We ran LAK on Cu2Ge [P-62m] (remark: doubtful: it includes the strain energy of another functional's geometry) and found that its formation energy is 0.13 eV/atom.

When Zn2TiO4 [C2/m] is calculated with GGA-PBEsol, the volume is 11.1 Å³/atom. When Zn2TiO4 (P4322) is measured, the volume is 10.81 Å³/atom (diffraction).

When Mg3Hf2Zr4In3 [P-1] is calculated with GGA-PBEsol, the volume is 21.0 Å³/atom.

When In5P3As2 [I-4m2] is calculated with GGA-PBEsol, the formation energy is -0.19 eV/atom.

When Zr3Ga [P63/mmc] is calculated with DFT-LDA (remark: without LO-TO splitting), the highest zone-center phonon is 232 cm-1.

When SrSn2Te3 [P-3m1] is calculated with GGA-PBEsol (remark: doubtful), the static dielectric constant is 67.3.

When Br2ICl [C2/m] is calculated with r²SCAN+D3(BJ) (remark: doubtful: it relaxed to a cell whose proportions differ from the given one's by over 8%), the computed smallest direct gap is 1.355 eV.

When TaV3CN [Cm] is calculated with GGA-PBEsol, the lowest optical phonon at the zone centre (negative if imaginary) is 172.6 cm⁻¹.

We ran PET-OMat-S+D3(BJ) (machine-learned potential) on CsK3Ag2Sb2 [Pm] and found that its transverse speed of sound in a polycrystal is 1.323 km/s and its elastic Debye temperature is 134.6 K.

When ZnSe (shear strain of +3.38% between the [110] and [001] directions) is calculated with PET-OMat-S (machine-learned potential), the mean lattice thermal conductivity at 300 K is 14.96 W/(m K) and the mean lattice thermal conductivity at 300 K with a single isotope of each element is 15.72 W/(m K). In experiments on unstrained ZnSe (cubic, F-43m), the thermal conductivity is 18 W/(m K) (single crystal).

When V2Al [I4/mmm] is calculated with r²SCAN, the lattice constant a is 3.109 Å, the lattice constant c is 8.700 Å, the density is 5.089 g/cm³ and the mean distance to the nearest neighbour is 2.563 Å.

When K2Li2ThO4 [C2/m] (-2.25% biaxial strain in the (001) plane, other dimensions held) is calculated with GGA-PBEsol, the lowest optical phonon at the zone centre (negative if imaginary) is 78.52 cm⁻¹, the mean electronic relative permittivity is 3.264 and the long-wavelength refractive index (mean over directions) is 1.807.

When LiLa2FeO6 [R-3] is calculated with GGA-PBEsol (remark: not the ground state), the largest spin moment on one atom is 2.230 μB.

When Ag3AlB8 [P6/mmm] is calculated with MACE-MPA-0 (machine-learned potential), the lowest optical phonon at the zone centre (negative if imaginary) is -73.28 cm⁻¹.

When Zr2NbAu [P4/mmm] is calculated with MACE-MPA-0 (machine-learned potential), the bulk modulus is 113 GPa.

When PbSi5C6 [Pmm2] is calculated with DFT-LDA (remark: without LO-TO splitting), the highest zone-center phonon is 891 cm-1.

When Ag2GeTe2Se [Cmc21] is calculated with GW (G0W0 from r²SCAN), the computed band gap is 0.52 eV.

When HfTeH2 [R3m] is calculated with GGA-PBEsol, the volume is 13.3 Å³/atom.

We ran r²SCAN on ScPtAgIn [F-43m] (remark: without LO-TO splitting) and found that its highest zone-center phonon is 210 cm-1.

When Zn5Se3STe [Cm] (+2% biaxial strain in the (001) plane) is calculated with CHGNet 0.3.0 (machine-learned potential), the energy relative to the unstrained cell is 2.620 meV/atom and the mean in-plane stress, positive in tension is 0.874 GPa.

When Ag2HfBr4Cl2 [C2/m] is calculated with r²SCAN+rVV10, the energy of mixing from Ag2HfCl6 and Ag2HfBr6 in the P-31m structure is -2.807 meV/atom.

When Hf2SnVO8 [Cmm2] is calculated with GGA-PBEsol, the lowest optical phonon at the zone centre (negative if imaginary) is 83.16 cm⁻¹.

When MoRh2 [Immm] is calculated with r²SCAN, the volume is 14.2 Å³/atom.

We ran HISS+SOC on BaIn2TeSe3 [C2] (-3% biaxial strain in the (100) plane) and found that its computed band gap is 2.48 eV.